First-principles data

According to PBEsol, antiperovskite Na3TeH has an average volume per atom of 20.8 Å^3/atom. At the PET-OMat-S (machine-learned potential) level, NiCu2Sb4 (C2/m) (remark: doubtful: the cells may differ in a second way, such as a distortion that only some of them made, so their differences needn't come from the stated change) shows an average volume per atom of 20.4 Å^3/atom. At the HISS level, tetragonal indium monotelluride (I4/mcm) shows an average volume per atom of 32.9 Å^3/atom. As measured, InTe (Fm-3m) has a volume of 29.22 Å³/atom (diffraction). According to r2SCAN, Pd3Ge (Pnma) has an average volume per atom of 15.2 Å^3/atom. According to PET-OMat-S (machine-learned potential), MgLaSn (I4/mmm) has an average volume per atom of 29.0 Å^3/atom. According to HSE06, CuNiSbS3 (P212121) has an average volume per atom of 19.6 Å^3/atom. According to HSE06, Li2AlGaSe4 (C2) has an average volume per atom of 23.3 Å^3/atom. According to vdW-DF2, RuPt8 (I4/mmm) (remark: doubtful: the cells may be in different spin or electronic states, so their differences needn't come from the stated change) has an average volume per atom of 17.1 Å^3/atom.